compound & space group & method & result & experiment \\
\hline
tetragonal BaBiPoTe₂ & P4/nmm, No. 129 & r2SCAN & width of the energy window where the principal components of Re ε differ in sign 2.48 eV; C* (CIE L*C*h) 9; lightness index L* 85; a* value -4; CIELAB yellow-blue coordinate b* 9; lowest plasma energy Ep over electric-field directions 0.10 eV & - \\
cristobalite-type AsBO₄ & - & PBEsol & density 3.59 g/cc & density = 3.64 g/cm³ \\
rock-salt AgCl & Fm-3m & vdW-DF-cx & net magnetic moment μ 0.00 Bohr magnetons per atom & - \\
orthorhombic Br₂GeIRb & Pmc2₁, No. 26 & r²SCAN+rVV10 & calculated energy band gap 0.95 eV & - \\
tetragonal Br₂IRbSn & P4/mbm, No. 127 & G0W0@r²SCAN (with r²SCAN's spin-orbit coupling added) & calculated direct QP gap (G₀W₀+SOC) 1.31 eV; smallest vertical gap minus band gap by single-shot GW including spin-orbit effects 0.00 eV & - \\
rhombohedral OTl₂ & R3̄m, No. 166 & HSE06 & calculated min. direct gap 0.94 eV & - \\
tetragonal GeLaRu & P4/nmm, No. 129 & r²SCAN+rVV10 & net magnetic moment μ 0.00 Bohr magnetons per atom & - \\
orthorhombic Lu₂Pt & Pnma, No. 62 & r²SCAN+rVV10 & atomic volume 22.7 Å3/atom & - \\
orthorhombic B₂NdOs₂ & Fddd, No. 70 & PBEsol, Reuss's bound at 300 K & bulk modulus in the Reuss approximation at 300 K calculated with the PBEsol functional 202 GPa & - \\
AgAuF4 & I4/mcm & r²SCAN+rVV10 & atomic volume 14.3 Å3/atom & volume = 15.12 Å³/atom (diffraction) \\
tetragonal Ge₂MnNaZn & P4/nmm, No. 129 & r2SCAN & root mean square Fermi velocity 6.80 10⁵ m/s & - \\
Li2AuSn & F-43m & r2SCAN & atomic volume 17.0 Å3/atom & volume = 16.68 Å³/atom (diffraction) \\
monoclinic CsGaTe₂ & C2/c, No. 15 & HSE06 & calculated min. direct gap 2.38 eV & - \\
gamma-GeSe & P63mc & rev-vdW-DF2 & E_form -0.25 eV per atom & GeSe (Pnma): formation enthalpy = -50.3 kJ/mol (298.15 K, fluorine combustion calorimetry) \\
orthorhombic PtSiTa & Pnma, No. 62 & PBEsol, Reuss's bound at 300 K & bulk modulus in the Reuss approximation at 300 K calculated with the PBEsol functional 233.6 GPa & - \\
tetragonal CdSnTe₄Tl₂ & I4̄2m, No. 121 & r²SCAN with spin-orbit coupling & r2SCAN+SOC band gap 0.48 eV & - \\